First-principles data

rVV10 gives CdI2-type SiS2 a volume of 18.7 A^3/atom. Experiment gives SiS2 (I-42d) a volume of 21.34 Å³/atom (diffraction).
PET-OMat-S (machine-learned potential) gives Na2AcYTeS3 (Pm) a volume of 27.5 A^3/atom.
vdW-DF-C09 gives AgPt3 (Pmmm) a volume of 15.5 A^3/atom. Measurements on AgPt3 (Pm-3m) find a volume of 14.83 Å³/atom (diffraction).
SG4 predicts that BaSr2MgAg2 (I4mm) has a volume of 32.1 A^3/atom.
DFT-PBEsol predicts that chalcopyrite AgAlSe2 has a volume of 24.1 A^3/atom. Experimentally, AgAlSe2 (I-42d) has a volume of 23.83 Å³/atom (diffraction).
r²SCAN-L predicts that La3LuS4F4 (Imm2) has a volume of 18.5 A^3/atom.
DFT (LDA) predicts that Cu2Al2Te3Se (C2) has a volume of 25.0 A^3/atom.
BEEF-vdW predicts that Ga3Al2BP6 (P3m1) has a volume of 19.4 A^3/atom.
r²SCAN+D3(BJ)-ATM predicts that In2Al2PAs3 (R3m) has a volume of 24.7 A^3/atom.
rVV10 gives NbMoS3Se (P3m1) (uniaxial strain ε = +1.5% along [11-20]) a volume of 20.1 A^3/atom.
DFT-r2SCAN gives SrPtTeO6 (P312) a volume of 14.2 A^3/atom.
BEEF-vdW predicts that HfRu2Ga (Immm) has a volume of 15.5 A^3/atom.
r²SCAN-L gives CuNb2Sb3 (P-4m2) a volume of 20.0 A^3/atom.
DFT-HSE06 predicts that Cr4Ru (I4/m) (ε_biax = +1% in the (001) plane) has a volume of 11.8 A^3/atom.
DFT-PBEsol gives CaYRu2Si2 (P4mm) a volume of 19.1 A^3/atom.
PET-OMat-S (machine-learned potential) gives Fe2GeS4 (I-42m) a volume of 21.1 A^3/atom.
PET-MAD-S 1.6 (machine-learned potential) predicts that Cs3AgF4 (Immm) has a volume of 24.3 A^3/atom.
HSEsol gives Ir4Ni2AlIn5 (I4/mmm) a volume of 15.2 A^3/atom.
DFT-r2SCAN gives MgMn3SeTe3 (C2) a volume of 30.2 A^3/atom.
DFT-r2SCAN predicts that CuHg2AlTe4 (I-4) has a volume of 31.1 A^3/atom.
DFT-r2SCAN predicts that NaBeAs (P-6m2) has a volume of 19.0 A^3/atom. Measurements on NaBeAs (P63/mmc) find a volume of 18.85 Å³/atom (diffraction).
DFT-PBEsol predicts that In4AlN5 (R3m) has a volume of 14.5 A^3/atom.
optPBE-vdW predicts that Mg3CuNi2In3 (P-62m) has a volume of 17.8 A^3/atom.
PET-OMat-S (machine-learned potential) predicts that Cu2Au2Ag (C2/c) has a volume of 15.6 A^3/atom.